DFT results

crystal	space group	case	theory	remark	V/N [Å3/atom]	experiment
AgFPbSe	P4/nmm, no. 129	-1% biaxial strain parallel to (001)	CHGNet 0.3.0 (machine-learned potential)	-	20.8	-
Br₂I₄Rb₂Th	C2/m, no. 12	-	r2SCAN	-	45.2	-
Y2SiTe	P4/mmm	-	PET-OMAD-S (machine-learned potential)	-	26.0	-
Al₂AsGaP₂	I4̄m2, no. 119	-	HSE06	-	21.3	-
spinel CdIn2O4	Fd-3m	+2.4% biaxial strain in the (111) plane	r2SCAN+rVV10	-	14.1	unstrained CdIn2O4 (Fd-3m): volume = 13.75 Å³/atom (diffraction)
Ge3Si2	Imm2	-	LDA	-	21.4	-
NbAg2Cu	P4/mmm	-	SOGGA	doubtful	15.8	-
VWN2	P-62m	-	LDA	-	9.0	-